Simulation summary

Task: estimate the PET-OMat-S (machine-learned potential) result for rocksalt yttrium monotelluride.
Answer: volume 29.3 Å³/atom
In experiments on it, the volume is 28.30 Å³/atom (diffraction).

Q: What does MACE-MPA-0+D3(BJ) (machine-learned potential) give for Cs2TaNbO6 (P4/mmm)?
A: The shear modulus (Hill average) is 109.4 GPa, the Young's modulus (Hill average) is 270.2 GPa, the elastic constant C11 is 322.7 GPa, the elastic constant C12 is 93.73 GPa, the elastic constant C13 is 93.59 GPa and the elastic constant C33 is 323.3 GPa.